DFT results

PBEsol gives Sn<sub>2</sub>GeSiO<sub>8</sub> (C2) (-0.5% biaxial strain in the (001) plane) (remark: doubtful) a hole mass (harmonic mean over directions) of 6.223 m_e.
vdW-DF predicts that CdHgBr4 (P-4m2) has a hole mass (harmonic mean over directions) of 1.161 m_e.
PBEsol gives Ga<sub>6</sub>P<sub>4</sub>SbAs (Pm) (-3.6% biaxial strain in the (001) plane, other dimensions held) (remark: doubtful: the gap is so narrow that the bands may be inverted) a hole mass (harmonic mean over directions) of 0.194 m_e.
PBEsol predicts that ZrAl<sub>2</sub>SrO<sub>6</sub> (P4/mmm) (at 6 GPa) has a hole mass (harmonic mean over directions) of 0.759 m_e.
r2SCAN predicts that In<sub>5</sub>BN<sub>6</sub> (P31m) has a hole mass (harmonic mean over directions) of 0.183 m_e.
rVV10 predicts that ordered GeS0.25Se0.25Te0.5 (Pm) has a hole mass (harmonic mean over directions) of 0.516 m_e.
AM05 gives GeSi<sub>2</sub>O<sub>6</sub> (C222) (remark: doubtful) a hole mass (harmonic mean over directions) of 2.857 m_e.
GFN1-xTB (tight binding) gives Mo<sub>3</sub>WSe<sub>8</sub> (Pmm2) (+3.6% shear strain between [100] and [010]) a hole mass (harmonic mean over directions) of 0.965 m_e, an energy relative to the unstrained cell of 0.620 meV/atom and a shear stress of 0.266 GPa.
PBEsol gives HfTiO4 (P-3m1) a hole mass (harmonic mean over directions) of 1.385 m_e.
rSCAN gives Ca2ZrPbO6 (P4/mmm) (remark: doubtful) a hole mass (harmonic mean over directions) of 1.293 m_e.
PBEsol predicts that BiKO<sub>2</sub> (P4mm) (remark: doubtful) has a hole mass (harmonic mean over directions) of 1.354 m_e.
GLLB-SC predicts that SnGeSe<sub>2</sub> (Pmc2<sub>1</sub>) (+2% uniaxial strain along [100], other dimensions held) has a hole mass (harmonic mean over directions) of 0.439 m_e.
When NaBr (Fm-3m) at ambient pressure is measured, the melting point is 1020 K (CRC Handbook value). r2SCAN gives rock-salt NaBr (Fm-3m) (at 1.5 GPa) a hole mass (harmonic mean over directions) of 0.974 m_e and a melting point of 1258 K.
PBEsol predicts that SiGe (Imm2) (-1.6% uniaxial strain along [100]) (remark: doubtful: the gap is so narrow that the bands may be inverted) has a hole mass (harmonic mean over directions) of 0.146 m_e.
LDA predicts that Sc2InAlO6 (P-6m2) has a hole mass (harmonic mean over directions) of 1.260 m_e.
PBEsol predicts that MoW<sub>3</sub>O<sub>12</sub> (Cm) (-2.4% uniaxial strain along [100]) (remark: doubtful) has a hole mass (harmonic mean over directions) of 1.624 m_e.
PBE gives dwornikite (H<sub>2</sub>NiSO<sub>5</sub>) (+2% uniaxial strain along [001], other dimensions held) (remark: doubtful) a hole mass (harmonic mean over directions) of 4.629 m_e.
PBEsol predicts that SnSiC<sub>2</sub> (P3m1) (-1% uniaxial strain along [0001]) has a hole mass (harmonic mean over directions) of 0.474 m_e, an energy relative to the unstrained cell of 1.745 meV/atom and a uniaxial stress, positive in tension of -4.050 GPa.
r2SCAN gives half-Heusler BiCoHf (F-43m) a hole mass (harmonic mean over directions) of 0.363 m_e.
PBE predicts that ZrHfGe<sub>2</sub>O<sub>8</sub> (C222) (remark: doubtful) has a hole mass (harmonic mean over directions) of 4.771 m_e.
r2SCAN predicts that ZrSc<sub>2</sub>N<sub>2</sub>S<sub>2</sub> (P-6m2) has a hole mass (harmonic mean over directions) of 0.283 m_e.
PBE gives cubic perovskite ZrBaO<sub>3</sub> (remark: doubtful) a hole mass (harmonic mean over directions) of 1.253 m_e.
PBE gives Ge<sub>2</sub>ZrTiO<sub>8</sub> (P2) (remark: doubtful) a hole mass (harmonic mean over directions) of 3.341 m_e.
PBEsol predicts that Ga<sub>2</sub>InLuO<sub>6</sub> (R3) (remark: doubtful) has a hole mass (harmonic mean over directions) of 2.683 m_e.
PBE+D3 predicts that α-Ga<sub>4</sub>GeO<sub>8</sub> (C2/m) (-1% biaxial strain in the (010) plane) has a hole mass (harmonic mean over directions) of 3.140 m_e.
PBE gives V<sub>2</sub>NbTaO<sub>10</sub> (Pm) (+1.12% shear strain between [010] and [100]) a hole mass (harmonic mean over directions) of 2.656 m_e, an energy relative to the unstrained cell of 0.250 meV/atom and a shear stress of 0.470 GPa.
PBEsol gives ordered PbS0.25Se0.25Te0.5 (Pmm2) (+1.6% biaxial strain in the (010) plane) (remark: doubtful: the gap is so narrow that the bands may be inverted) a hole mass (harmonic mean over directions) of 0.104 m_e.
PBE gives TiSiO4 (F-43m) (at 5 GPa) (remark: doubtful) a hole mass (harmonic mean over directions) of 1.639 m_e.
PBE predicts that ScYO<sub>3</sub> (P6<sub>3</sub>/mmc) (+1.6% uniaxial strain along [1-100]) (remark: doubtful) has a hole mass (harmonic mean over directions) of 1.411 m_e.
PBEsol predicts that BiLiSeTe (Pmn2<sub>1</sub>) (+2% uniaxial strain along [001]) has a hole mass (harmonic mean over directions) of 0.664 m_e, an energy relative to the unstrained cell of 1.100 meV/atom and a uniaxial stress, positive in tension of 0.704 GPa.
PBE gives NbTaAg<sub>2</sub>O<sub>6</sub> (R3) a hole mass (harmonic mean over directions) of 1.749 m_e.
rSCAN predicts that AlB<sub>3</sub>As<sub>4</sub> (P-43m) (-4.5% biaxial strain in the (001) plane) has a hole mass (harmonic mean over directions) of 0.221 m_e.